Calculated properties

Within r2SCAN meta-GGA, SnIr$_{5}$Mg$_{2}$Si$_{2}$ [P4/mbm] is found to have an atomic volume of 15.5 Å^3/atom.
Within r2SCAN meta-GGA, Ge$_{2}$N$_{3}$H [Cmc2$_{1}$] is found to have an atomic volume of 11.6 Å^3/atom.
BKP2Rb2 [No. 15] was studied in r²SCAN+rVV10, where its atomic volume equals 30.7 Å^3/atom.
tellurium dioxide [P$\bar{1}$] was studied in r2SCAN meta-GGA, where its atomic volume equals 15.8 Å^3/atom. In experiments on TeO2 (P41212), the volume is 14.66 Å³/atom (diffraction).
Within r2SCAN meta-GGA, GaNi$_{2}$Mg$_{2}$ [Immm] is found to have an atomic volume of 15.1 Å^3/atom.
NaMnBr4 [C2/c] was studied in r²SCAN+U+rVV10, where its atomic volume equals 27.8 Å^3/atom.
C$_{12}$H$_{12}$Br$_{3}$N$_{2}$Sb [P$\bar{1}$] was studied in r²SCAN+rVV10, where its atomic volume equals 12.6 Å^3/atom.
ZrHf$_{2}$Ge [Cmcm] was studied in r2SCAN meta-GGA, where its atomic volume equals 20.7 Å^3/atom.
Within r2SCAN meta-GGA, Ru$_{2}$WV [P4/mmm] is found to have an atomic volume of 14.1 Å^3/atom.
Within r²SCAN+rVV10, C6H4AgN3O3 [P-1] is found to have an atomic volume of 9.6 Å^3/atom. In experiments on it, the volume is 10.12 Å³/atom (153 K, diffraction).
Mg14NiCrO16 [Pmmm] was studied in r²SCAN+U, where its atomic volume equals 9.4 Å^3/atom.
Bi$_{2}$Ba [Cmcm] was studied in r²SCAN+rVV10, where its atomic volume equals 36.7 Å^3/atom.
Within r²SCAN+rVV10, C$_{18}$H$_{16}$N$_{14}$O$_{2}$Zn [P$\bar{1}$] is found to have an atomic volume of 9.2 Å^3/atom.
Within r²SCAN+rVV10, IrCaLi$_{2}$Cl$_{8}$ [P$\bar{1}$] is found to have an atomic volume of 23.0 Å^3/atom.
CoZrGe$_{2}$ [P4/nmm] was studied in r2SCAN meta-GGA, where its atomic volume equals 16.1 Å^3/atom.
Within r2SCAN meta-GGA, ZrSc$_{5}$Y$_{2}$ [Pbam] is found to have an atomic volume of 26.7 Å^3/atom.
Within r²SCAN+rVV10, Bi$_{2}$Y$_{2}$Sr$_{2}$P [I4/mmm] is found to have an atomic volume of 33.6 Å^3/atom.
In$_{3}$Cu [Pnma] was studied in r2SCAN meta-GGA, where its atomic volume equals 21.7 Å^3/atom.
Within r2SCAN meta-GGA, Pd$_{12}$MgLa$_{3}$ [P4/mmm] is found to have an atomic volume of 17.7 Å^3/atom.
Pd$_{5}$Sc$_{2}$Si$_{3}$ [Cmc2$_{1}$] was studied in r2SCAN meta-GGA, where its atomic volume equals 15.6 Å^3/atom.
Within r2SCAN meta-GGA, SnAu$_{5}$Ge [P4/mmm] is found to have an atomic volume of 19.3 Å^3/atom.
Within r²SCAN+rVV10, C$_{16}$H$_{8}$F$_{3}$I$_{3}$N$_{2}$ [Pc] is found to have an atomic volume of 13.4 Å^3/atom.
Within r2SCAN meta-GGA, Ti2Si [Pnma] is found to have an atomic volume of 15.8 Å^3/atom.
V$_{3}$CrMgS$_{8}$ [R3m] was studied in r2SCAN meta-GGA, where its atomic volume equals 18.7 Å^3/atom.
W$_{2}$Tl$_{3}$Cl$_{9}$ [P6$_{3}$/mmc] was studied in r²SCAN+U+rVV10, where its atomic volume equals 26.1 Å^3/atom.
VPbNaCl$_{6}$ [P312] was studied in r²SCAN+U+rVV10, where its atomic volume equals 25.6 Å^3/atom.
RbKPuO4 [Cmcm] was studied in r2SCAN meta-GGA, where its atomic volume equals 18.1 Å^3/atom.
Mn2Os(CN)6 [P-31m] was studied in r2SCAN meta-GGA, where its atomic volume equals 14.2 Å^3/atom.
Pu$_{3}$TeBr$_{7}$ [P3m1] was studied in r²SCAN+rVV10, where its atomic volume equals 37.2 Å^3/atom.
Within r²SCAN+rVV10, ScRbI$_{4}$ [C2/c] is found to have an atomic volume of 51.4 Å^3/atom.
Sn$_{2}$AlAgSr [I$\bar{4}$m2] was studied in r2SCAN meta-GGA, where its atomic volume equals 25.9 Å^3/atom.
Fr$_{3}$RbTe$_{2}$O$_{6}$ [P$\bar{3}$m1] was studied in r²SCAN+rVV10, where its atomic volume equals 25.8 Å^3/atom.